Crystal	Space group	System	Theory	Result	lab value
Rb2TeBrClF4	P-1	-	r2SCAN	bulk modulus 13 GPa	-
skutterudite Sn3Ir2Se3	-	-	HSE06	calculated E_g 1.1 eV	-
alpha-osmium tetraphosphide	-	-	r2SCAN	ΔE_f -0.4 eV/atom	-
MgS2O7	Cc	no spin	r2SCAN	ΔE_f -1.8 eV/atom	-
kotulskite (PdTe)	P63/mmc	-	r2SCAN	mean atomic volume 22 Å³/atom	volume = 21.17 Å³/atom (diffraction)
triclinic Gd2Si2O7 (gadolinium disilicate)	P-1	(001) facet	r2SCAN	surface energy γ 0.9 J/m^2	-
Zn2Sn3Ta2O13	P-1	-	DD-r²SCANH with spin-orbit coupling	calculated E_g 5.0 eV	-
hexagonal Mn3Fe7Ge6	P-62m	-	r2SCAN	net magnetization 1.7 μB/atom	-
beta-tungsten silicide	-	-	r2SCAN	rigidity modulus 166 GPa; E 404 GPa	WSi2 (I4/mmm): shear modulus = 204 GPa, Young's modulus = 468 GPa
monoclinic ordered Sn0.1Ge0.9	P2/c	(102) facet	r²SCAN+rVV10	surface energy γ 1.1 J/m^2	-
orthorhombic CuGaO2 (copper(I) gallium oxide)	Pna21	-	r2SCAN	ρ_calc 5.76 g/cm³; energy above the lowest-energy combination of other phases 174 meV/atom; cohesive energy 4.44 eV/atom	CuGaO2 (R-3m): density = 6.034 g/cm³ (X-ray)
tetragonal KCaReO5	P4/nmm	-	r2SCAN	Wulff-averaged surface energy 0.27 J/m^2; fraction of the Wulff shape covered by the predominant {hkl} family 48 %; degree of flatness of the equilibrium particle shape 2.69; elongation ratio of the Wulff shape 1; equilibrium morphology sphericity 0.79; formation energy of a 5 nm nanoparticle -2.301 eV/atom	-
orthorhombic Rb2CuNbTe4	Fddd	-	HSE06	calculated E_g 1.8 eV	-
tetragonal SrLa2Ga2O7	I4/mmm	(001) facet	r2SCAN	ionization potential 4.7 eV	-
calcite-type vanadium(III) borate	-	vacancy: V	r²SCAN, with the LDA for the positron, unrelaxed	vanadium vacancy positron lifetime 183 ps	-
cubic La3Cu3Bi4	I-43d	-	HSEsol	mean atomic volume 25 Å³/atom	-